Simulation summary

With r2SCAN+rVV10, Reuss's bound at 300 K, we obtain for NaNbSe2 [P63/mmc] a Reuss bulk modulus KR at 300 K (r2SCAN) of 67 GPa.

Calculations on cotunnite-type PbF2 with r2SCAN, Reuss's bound at 300 K yield a Reuss bulk modulus KR at 300 K (r2SCAN) of 45 GPa. When it is measured, the bulk modulus is 66 GPa (PbCl2 type).

With r2SCAN, Reuss's bound at 300 K, we obtain for alpha-MnS [Fm-3m] a Reuss bulk modulus KR at 300 K (r2SCAN) of 80 GPa. Measurements on it find a bulk modulus of 74 GPa (powder, X-ray diffraction in a diamond anvil cell).